First-principles data

Measurements on KBr (Fm-3m) find a formation enthalpy of -393.8 kJ/mol (B1, 298.15 K). Calculations on NaCl-type KBr with revPBE+D3 yield a formation energy of -1.84 eV per atom. Experiment gives Fe2 O4 Si1 (Pnma) a shear modulus of 50.7 GPa (295 K, Voigt-Reuss-Hill average of measured elastic constants), a Young's modulus of 141 GPa (296 K, from the bulk modulus and Poisson's ratio measured by Chung) and a Poisson's ratio of 0.332 (295 K, Voigt-Reuss-Hill average of measured elastic constants). Calculations on orthorhombic Fe2 O4 Si1 (space group Pnma, orthorhombic) with r2SCAN+rVV10 yield an isotropic shear modulus of 49.1 GPa, an isotropic Young's modulus of 132 GPa, an isotropic Poisson's ratio of 0.348, an elastic constant C11 of 168 GPa, an elastic constant C12 of 98.5 GPa and an elastic constant C13 of 114 GPa. With r2SCANh, we obtain for orthorhombic Eu1 Li1 P1 Se4 (space group Ama2, orthorhombic) (remark: in its own antiferromagnetic order) a magnetic moment of 0.00 μB per atom. In the lab, ZrC (Fm-3m) shows a shear modulus of 172 GPa (single crystal, 298 K, carbon-deficient, C/Zr 0.89-0.94), a Young's modulus of 400 GPa (ceramic, typical value), a Poisson's ratio of 0.2, a C11 of 470 GPa (rock salt (B1)) and a C12 of 98.7 GPa (single crystal, 298 K, carbon-deficient, ZrC0.89 to ZrC0.94). Calculations on B1 ZrC with rev-vdW-DF2 yield an isotropic shear modulus of 167 GPa, an isotropic Young's modulus of 403 GPa, an isotropic Poisson's ratio of 0.207, an elastic constant C11 of 484 GPa, an elastic constant C12 of 102 GPa and an elastic constant C13 of 102 GPa. With DFT-PBE, we obtain for tetragonal As2 Na2 O1 Ti2 (space group I4/mmm, tetragonal) (remark: in its own antiferromagnetic order) a magnetic moment of 0.00 μB per atom. With r2SCANh, we obtain for hausmannite (Mn3O4) a calculated least direct gap of 2.27 eV. Experimentally, GdAlO3 (Pnma) has a bulk modulus of 203 GPa (perovskite, isotropic aggregate). With rev-vdW-DF2, we obtain for GdAlO3 perovskite (space group Pnma) a bulk modulus of 192 GPa. Experiment gives Y3Fe5O12 (Ia-3d) a refractive index of 2.22 (single crystal, at 1153 nm). With DFT-HSE06, we obtain for Y3Fe5O12 (space group Ia-3d) (on the r2SCAN+rVV10 structure) (remark: on the structure from r²SCAN+rVV10, of the electrons alone, at long wavelengths) a refractive index of 2.15 and a birefringence of 0.000. Calculations on Th3P4-type Nd3Te4 with r2SCAN0 (remark: 4f levels left out) yield a calculated band gap of 0.00 eV. In experiments on BiSI (Pnma), the formation enthalpy is -120 kJ/mol (at 298 K, by electromotive force measurements). With HSE06, corrected for spin-orbit coupling, we obtain for demicheleite-(I) (BiSI) (remark: it relaxed far from the starting structure) a formation energy of -0.33 eV per atom. With DFT-PBE, we obtain for Ga2SnGeS6 (space group Fdd2) a calculated least direct gap of 1.04 eV. Measurements on Mg2Si (Fm-3m) find a formation enthalpy of -63.59 kJ/mol (cubic). Calculations on cubic Mg2Si with PBE+D3 yield a formation energy of -0.16 eV per atom.